DFT results

Compound; Symmetry; Case; Theory; Result; expt.
orthorhombic Cs3PO4; Imm2; -; DFT (r2SCAN); "density 4.58 g/cm^3; E_coh 4.42 eV atom⁻¹"; -
rhombohedral Lu2OsI2; R-3m; -; vdW-DF3-opt2; ΔE_f -0.61 eV atom⁻¹; -
orthorhombic LuCoSi; Pnma; -; DFT (r2SCAN); "maximum atomic magnetic moment μ_max 0.84 Bohr magnetons; magnetization 0.00 T; abs((N_↑ − N_↓)/(N_↑ + N_↓)) at E_F 0.0 %; energy advantage of parallel spin alignment over the best alternative arrangement -19 meV per magnetic atom"; -
hexagonal CaNb2WSe6; P-62m; gap: own, wavelength: 589, thickness: 500; r2SCAN with independent particles and r2SCAN's gap, at long wavelengths; "static refractive index in the independent-particle approximation 3.39; IPA birefringence Δn(0) in the static limit 0.778"; -
trigonal Sc2CBr2; P-3m1; -; r2SCAN+rVV10; net magnetization 0.00 μB per atom; -
Ir2FeAl; Fm-3m; -; DFT (r2SCAN); "maximum atomic magnetic moment μ_max 3.42 Bohr magnetons; magnetization 0.98 T; abs((N_↑ − N_↓)/(N_↑ + N_↓)) at E_F 72 %; energy advantage of parallel spin alignment over the best alternative arrangement 30 meV per magnetic atom"; -
monoclinic Sr3GaSb3; C2/m; -; DFT (r2SCAN); net magnetization 0.00 μB per atom; -
hexagonal HgTaS2; P6_3/mmc; -; rev-vdW-DF2; "density 8.50 g/cm^3; Fermi-level density of states 0.62 per eV per atom"; -
monoclinic B2TeO6; P2_1/c; -; DFT (r2SCAN); "density 4.73 g/cm^3; E_coh 5.12 eV atom⁻¹"; -
orthorhombic In2AsSeI; Pmn2_1; -; r2SCAN+rVV10; "electron density-of-states effective mass 0.14 m0; lightest principal electron mass 0.13 m0; heaviest principal electron mass 0.18 m0; energy separation to the next conduction band at the CBM 1.21 eV; hole DOS mass 1.94 m0; smallest principal effective mass of holes 0.40 m0"; -
cubic Zn2Mo3O8; P2_13; -; r2SCAN with independent particles and HSE06's gap, at 589 nm; "optical birefringence at λ = 589 nm (provided ħω is below the direct bandgap) 0.000; refractive index at 589 nm (for photon energies below the direct gap) 3.11"; -
hexagonal Ba3Tb3B5O15; P6_3mc; -; a learned potential, Reuss's bound at 300 K, on a structure that the potential relaxed and DFT didn't; MLFF Reuss bound on the bulk modulus at T = 300 K 109.8 GPa; -
orthorhombic Li4MgWN4; Pmmn; -; DFT (r2SCAN); mean atomic volume 11.1 A^3/atom; -
Rb2PdC2; P-3m1; -; an optimally tuned hybrid with spin-orbit coupling; calculated bandgap energy 2.88 eV; optical gap 2.77 eV (at the absorption edge's inflection point, at an unstated temperature, by diffuse reflectance, on a powder)
orthorhombic NiSi4P3; Pmn2_1; -; DFT (r2SCAN); net magnetization 0.00 μB per atom; -
CuHgSCl; Pmma; -; r2SCAN+rVV10; ΔE_f -0.50 eV atom⁻¹; -